Calculated properties

Mo3Ag (Immm) was studied in GGA-PBEsol, where its compression modulus equals 231 GPa.

TaSiC2 (R3m) was studied in GGA-PBEsol, where its compression modulus equals 209 GPa.

Ga7PAs5Sb (R3m) was studied in PET-OMat-S (machine-learned potential), where its compression modulus equals 58 GPa.

Within PET-OMAD-S (machine-learned potential), ScRhCuAl (F-43m) is found to have a compression modulus of 136 GPa.

CsInO2 (R3m) was studied in GGA-PBEsol, where its compression modulus equals 91 GPa.

Experimentally, MgSe (Fm-3m) has a bulk modulus of 62.8 GPa (powder, energy-dispersive X-ray diffraction under pressure). Within PET-OMAD-S (machine-learned potential), zinc blende magnesium selenide (F-43m) (at 1.5 GPa) is found to have a compression modulus of 53 GPa.

InAl3AsPSb2 (Cm) was studied in GGA-PBEsol, where its compression modulus equals 60 GPa.

SnPbBe2SeTe3 (Pm) was studied in SevenNet-l3i5 (machine-learned potential), where its compression modulus equals 32 GPa.

Within PET-OMAD-S (machine-learned potential), Ta3VNb2Ru2 (Fmmm) is found to have a compression modulus of 208 GPa.

In3GaTeSe2S (Cm) was studied in SevenNet-0+D3(BJ) (machine-learned potential), where its compression modulus equals 29 GPa.

FrZnI3 (P63/mmc) was studied in GGA-PBEsol, where its compression modulus equals 13 GPa.

Zr2SnS6 (C2/m) was studied in SevenNet-l3i5+D3(BJ) (machine-learned potential), where its compression modulus equals 41 GPa.

CdNbPd2 (P4/mmm) was studied in GGA-PBEsol, where its compression modulus equals 169 GPa.

Zr3PdZn2 (P4mm) was studied in MACE-MPA-0 (machine-learned potential), where its compression modulus equals 104 GPa.

Cu2ZnI2Cl2 (Cmm2) was studied in GGA-PBEsol, where its compression modulus equals 30 GPa.

Within PET-OMat-S (machine-learned potential), Zr2Nb2SnGe (Cmcm) is found to have a compression modulus of 131 GPa.